DFT results

[DFT-PBE] WGeSi in I4mm: unit-cell parameter a = 3.287 Å, unit-cell edge length c = 8.081 Å, density ρ = 10.82 g/cm^3, nearest-neighbor distance averaged over all atoms = 2.648 Å, minimum atomic pair distance r_min = 2.645 Å
[SevenNet-l3i5 (machine-learned potential)] rock salt MgO, N_O center, 1/16 substitution: substitution energy E_sub = 5.51 eV
[DFT-PBEsol] Al4PSb2As in I-4: density ρ = 3.772 g/cm^3, nearest-neighbor distance averaged over all atoms = 2.468 Å, unit-cell parameter a = 5.874 Å, unit-cell edge length c = 11.67 Å, average nearest-neighbor distance around As (CN = 4) = 2.471 Å, average nearest-neighbor distance around Sb (CN = 4) = 2.654 Å
[hybrid DFT (HSE06)] Te, (0001)-oriented film, approximately 8 Å thick: work function Φ = 5.03 eV
[DFT-PBE] rock salt CdS in Fm-3m: bulk elastic modulus = 72 GPa [experiment: CdS (P63mc): bulk modulus 62 GPa]
[SevenNet-l3i5 (machine-learned potential)] HfRuP in P31m, O_i^{×} center, 27-site supercell, all Δμ = 0 relative to the elemental phases: energy of formation = -0.70 eV
[DFT-PBEsol] NiO2 in I4/m, (110) slab, thickness t = 13.3 Å (remark: doubtful): film thickness measured between the outermost atomic centers = 12.42 Å
[hybrid DFT (HSE06)] CsGaS2-mC16 in C2/c, (001) slab, thickness t = 11.1 Å: IP = 5.94 eV